Calculated properties

Cu3Nb4 in P6/mmm, #191 / DFT-r2SCAN / formation enthalpy 0.02 eV atom⁻¹
AlMg2AgTe4 in I-42m, #121 / Boltzmann equation in the hybrid HSE06 / relative weight of the Wigner coherence term in κ_lat at 300 K (BTE with the HSE06 hybrid functional) 2.39 % / κL,max/κL,min at 300 K (HSE06, BTE) 1.06 / phonon thermal conductivity κph in the direction where it is lowest, from the Boltzmann equation with HSE06 at 300 K 2.96 W/(m·K) / HSE06 mean relative line width of the phonon modes at 300 K from the Peierls-Boltzmann equation 1.51 % / direction-averaged lattice thermal conductivity κ_lat at 300 K from the HSE06 phonon BTE 3.01 W/(m·K) / orientation-averaged phonon thermal conductivity at 300 K for a crystallite size of 20 nm, calculated with the HSE06 hybrid functional 0.877 W/(m·K)
Ga2BiS4 in P4/nnc, #126 / HSE06+D3 / magnetic moment per atom 0.00 μB/atom
ZrTi2PdO in Cmcm, spin-orbit: if heavy / DFT-r2SCAN / 300 K resistivity of 8-nm-wide square nanowires from r2SCAN, corrected for spin-orbit interaction where applicable 63.9 uOhm cm
W2SnO8 in P2/c, #13 / DFT-HSE06 / lattice contribution to the a-axis thermal conductivity at 300 K (HSE06 + BTE) 9.86 W/(m·K) / lattice contribution to the thermal conductivity along b at 300 K (Boltzmann transport, HSE06 hybrid functional) 7.66 W/(m·K) / lattice thermal cond. κ_latt ∥ c (T = 300 K, HSE06, Boltzmann eq.) 10.22 W/(m·K) / MFP below which phonons contribute 50% of κ_lat at 300 K (HSE06, BTE) 95.0 nm / κL,avg (300 K, isotopically pure, BTE, HSE06) 8.95 W/(m·K) / relative contribution of four-phonon processes to the scattering of heat-carrying modes at 300 K, from the Boltzmann transport equation with HSE06 3.7 %
Ni4DySi in Cmmm, #65, (131) surface, no spin / DFT-r2SCAN / vacuum work function 4.19 eV
CdLi2GeO4 in Pmn21, #31 / DFT-r2SCAN / mean atomic volume 11.7 Å3/atom; vs observed: volume = 11.65 Å³/atom (diffraction)
AuNb3 in Pm-3n, #223, (210) surface / DFT-r2SCAN / surface energy σ 2.34 J m⁻²
ReAlGe in P4/nmm / DFT-HSE06 / calculated minimum direct band gap 1.38 eV
MgBr2 in Ibam, #72 / HSE06+D3 / HSE06 maximum zone-center phonon frequency without the non-analytical term correction 366 cm⁻¹ / HSE06 IR intensity ratio I_max/ΣI 47 % / HSE06 IIR of the most intense line 245 km/mol per formula unit / volume-normalized sum of all IR mode intensities calculated with HSE06 5.75 km/mol per Å³ / HSE06 frequency of the most intense IR mode 292 cm⁻¹
Rh4YGe2 in Pnma, #62, (010) surface / DFT-r2SCAN / vacuum work function 4.17 eV
ordered Mn2Ga0.5Al2.5 in C2/m, #12 / r²SCAN, from the optical spectrum / free-carrier plasma energy 4.01 eV
In2GeSe in I-42d, #122 / r²SCAN+rVV10 / aa component of the lattice thermal conductivity tensor at 300 K (BTE with r2SCAN force constants) 6.50 W/(m·K) / lattice thermal conductivity along the b axis at 300 K (BTE, r2SCAN) 6.50 W/(m·K) / c-axis κ_lat at 300 K from first-principles Boltzmann transport (r²SCAN) 6.15 W/(m·K) / phonon mean free path at 50% cumulative lattice thermal conductivity at 300 K (BTE, r2SCAN) 118.8 nm / κL (avg., isotopically pure, 300 K, r2SCAN-BTE) 6.44 W/(m·K) / relative weight of four-phonon processes in the scattering of heat-conducting phonons at 300 K (r2SCAN Boltzmann transport) 18.9 %
CdGeAsP in I212121, temperature: 300, mass of: Cd, mass: 65.4 / Boltzmann equation in r²SCAN, with Cd's mass set to 65.4 / relative coherence contribution to the lattice thermal conductivity at 300 K (BTE, r2SCAN, one element's mass changed) 0.85 % / 4-phonon to total scattering rate ratio τ_4ph⁻¹/τ_tot⁻¹ for heat-carrying modes with one element's mass rescaled (phonon BTE, r2SCAN, 300 K) 11.5 % / phonon MFP at 50% κL accumulation at 300 K from the r2SCAN BTE with the atomic mass of one element modified 222.3 nm / κph,a (300 K, r2SCAN BTE, modified mass for one atomic species) 10.23 W/(m·K) / r2SCAN lattice thermal conductivity κ_lat in the b direction at 300 K from the Boltzmann transport equation with one element's mass altered 10.93 W/(m·K) / phonon thermal conductivity in the c direction at 300 K from the BTE with r2SCAN force constants and one element assigned a different mass 10.16 W/(m·K)
Mg2MnSnO6 in R3 / derived from displacements and Berry phases for the dielectric response (r²SCAN) / lowest IR-active phonon frequency 189 cm⁻¹
TiPb15O17 in I4mm, #107 / DFT-HSE06 / calculated energy gap 2.50 eV